Computed values

PBE run on calcite-type InBO3 (space group R-3c) finished: lowest optical phonon at the zone centre (negative if imaginary) = 148.4 cm⁻¹, mean electronic relative permittivity = 3.688, long-wavelength refractive index (mean over directions) = 1.921, birefringence (extraordinary less ordinary index) = -0.140; vs expt.: refractive index = 1.7521 (along c, minimum-deviation prism)
PET-MAD-S 1.6 (machine-learned potential) run on In2AlP2Sb (space group I-4m2), on the lattice of In2AlAs2Sb finished: lowest optical phonon at the zone centre (negative if imaginary) = 54.01 cm⁻¹
PBE+D3(BJ) run on Be3CS (space group P3m1), biaxially strained by -1.2% in the (0001) plane finished: lowest optical phonon at the zone centre (negative if imaginary) = 135.5 cm⁻¹, mean electronic relative permittivity = 8.594
PBE+D3 run on Cd2HgTe3 (space group P3m1) finished: lowest optical phonon at the zone centre (negative if imaginary) = 14.71 cm⁻¹